Simulation summary

Q: What does HSE06 hybrid DFT give for NaSnTe3Y (#12)?
A: The computed energy band gap is 0.83 eV.

Task: estimate the r2SCAN meta-GGA result for AsCoO4 (#65).
Answer: formation energy per atom -1.26 eV/atom

Task: estimate the r2SCAN meta-GGA result for a (11-20)-oriented surface of Cu3Y2Zn14 (#166).
Answer: E_surf 1.36 J/m2

Q: What does HSE06 hybrid DFT give for AlTaO4 (I41md) (temperature: 300)?
A: The HSE06 κph(300 K) along the crystallographic c axis from the Peierls–Boltzmann equation is 10.62 W m⁻¹ K⁻¹.
In experiments on AlTaO4 (C2/m), the thermal conductivity is 3.9 W/(m K) (polycrystal, 94.5% dense, 298 K, laser flash with DSC heat capacity).

Q: What does r²SCAN+rVV10 give for Ag2MgTe2 (#43)?
A: The formation energy per atom is -0.38 eV/atom.

Task: estimate the r2SCAN meta-GGA result for r-BN (R3m).
Answer: mass density 2.22 g/cc, energy relative to competing phases -1220 meV/atom and E_coh 6.87 eV/atom
In the lab, it shows a density of 2.25 g/cm³ (rhombohedral). In the lab, BN (phase not stated) shows a cohesive energy of 6.68 eV per atom (tetrahedrally bonded form).

Q: What does Boltzmann equation in r²SCAN+rVV10 give for BiIrSe3 (#62) (temperature: 300)?
A: The direction-averaged lattice contribution to the thermal conductivity at 300 K from Boltzmann transport theory at the r2SCAN level is 4.09 W m⁻¹ K⁻¹, the lattice thermal conductivity along the least conductive direction at 300 K (BTE, r2SCAN) is 1.93 W m⁻¹ K⁻¹, the κph anisotropy ratio (max/min, 300 K, r2SCAN-BTE) is 4.31, the ⟨Γ/ω⟩ (phonon BTE, r2SCAN, 300 K) is 0.70 % and the Wigner coherence term as a fraction of the total lattice thermal conductivity at 300 K (r2SCAN, Boltzmann transport) is 2.28 %.

Task: estimate the r2SCAN meta-GGA result for Al2Si4Y3Zn2 (#194).
Answer: mass density 4.33 g/cc, energy relative to competing phases 0 meV/atom, E_coh 4.34 eV/atom and DOS(EF) 0.31 per eV per atom

Task: estimate the r2SCAN meta-GGA result for the (100) surface of Ba2Si5N8 (Pmn21).
Answer: E_surf 1.76 J/m2

Task: estimate the r²SCAN+U result for CsCu3O2 (P-3m1).
Answer: mass density 4.71 g/cc and energy relative to competing phases -25 meV/atom

Q: What does r2SCAN meta-GGA give for O6PbSbSn (#149)?
A: The modulus of elasticity in shear is 59 GPa and the E-modulus is 152 GPa.

Task: estimate the DFT (PBEsol) result for CsPdTe (#62).
Answer: bulk elastic modulus 19 GPa